| Formula | Space group | System | Theory | Remark | Result | experiment |
|---|---|---|---|---|---|---|
| BiTlF6 | Fm-3m, no. 225 | -2.4% [001] uniaxial strain | HSE06 | - | volume per atom 21.1 Å³/atom | - |
| Pb3HgSSe3 | Pm | - | r2SCAN | - | effective mass of electrons 0.35 m0 | - |
| Hf4TeSe3 | C2 | +1.6% biaxial strain in the (010) plane, other dimensions held | rSCAN | - | calculated energy gap 0.00 eV | - |
| potassium monouranate | Cmmm, no. 65 | - | r2SCAN | - | wavenumber of the lowest-lying optical phonon at the Brillouin zone centre (negative if imaginary) 67.70 1/cm | - |
| SbSe | Imm2, no. 44 | (010)-plane biaxial strain: -3% | LDA | - | calculated energy gap 0.00 eV | - |
| Zn6S5Te | C2, no. 5 | - | LDA | doubtful: it includes the strain energy of another functional's geometry | formation energy -0.82 eV/atom | - |
| TaWMo4CuIr | Pmm2, no. 25 | (010)-plane biaxial strain: +3% | PBEsol | - | volume per atom 15.7 Å³/atom | - |
| Zr3O | R-3c, no. 167 | (11-20)-plane biaxial strain: +3% | r2SCAN | - | ε⊥ (normal to the (11-20) plane) -3.366 % | - |
| Mg2CuAs2O8 | P-1, no. 2 | - | PBEsol+SOC | - | calculated energy gap 0.76 eV | - |
| Co3SiGe2 | P-3m1 | - | PBEsol | - | magnetization M 0.31 Bohr magnetons per atom | - |
| Cs2PdHg2Cl8 | C2/m | - | PBEsol | - | average electronic part of the relative permittivity 3.418; isotropically averaged refractive index n(λ → ∞) 1.849 | - |
| Pb2CdBeSe4 | P3m1, no. 156 | - | HSE06 | - | volume per atom 29.9 Å³/atom | - |
| Sr2NiO3F | P4/nmm, no. 129 | - | rMGGAC | - | density of states within about 0.4 eV of the Fermi energy 0.233 states/eV per atom; electron spin polarization in an energy window around EF 57.55 %; max. atomic spin moment ms 0.958 Bohr magnetons | - |
| Y2CoIr2Rh | C2/m, no. 12 | - | HSE06 | - | calculated energy gap 0.00 eV | - |
| Ba3GeAlSn2 | Imm2 | -3% uniaxial strain along [100] | HISS | - | volume per atom 34.2 Å³/atom | - |
| Ag2ZnSiTe4 | I-4, no. 82 | cell parameters taken from Na2ZnSiTe4 | TASK | - | effective mass of electrons 0.18 m0 | - |
| Pt2Ga | P6_3/mmc, no. 194 | - | optB88-vdW | doubtful: it includes the strain energy of another functional's geometry | formation energy -0.42 eV/atom | - |
| Sc3Cu2Cd | P4/mmm, no. 123 | - | HSE06 | - | density of states within about 0.2 eV of the Fermi energy 0.477 states/eV per atom; shear modulus (VRH average) 40.79 GPa; modulus of elasticity (Hill average) 104.8 GPa; C11 121.2 GPa; C12 54.90 GPa; C13 68.17 GPa | - |
| neptunium | P4/nmm, no. 129 | (001)-plane biaxial strain: +3% | CHGNet 0.3.0 (machine-learned potential) | doubtful: it relaxed to a cell whose proportions differ from the given one's by over 8% | volume per atom 18.6 Å³/atom | unstrained Np (Pnma): volume = 19.22 Å³/atom (diffraction) |
| Ti5Ir6Cu | Immm, no. 71 | - | MACE-MPA-0 (machine-learned potential) | - | bulk modulus 231 GPa | - |
| Cu2MnSiSe4 | I-42m, no. 121 | - | r2SCAN | - | magnetization M 0.62 Bohr magnetons per atom | - |
| HfZrV6Ge4 | Amm2 | +1.2% biaxial strain in the (001) plane | r2SCAN+D3(BJ) | doubtful: the average over energy may be far from the value at the Fermi level itself, and can even change the other way | density of states within about 0.4 eV of the Fermi energy 0.505 states/eV per atom | - |
| Ba5B3O9F | Cm | - | r2SCAN | - | hole effective mass (harmonic mean over directions) 3.452 m0 | - |
| CoPtPdCu | F-43m, no. 216 | - | PBEsol | - | volume per atom 13.0 Å³/atom | - |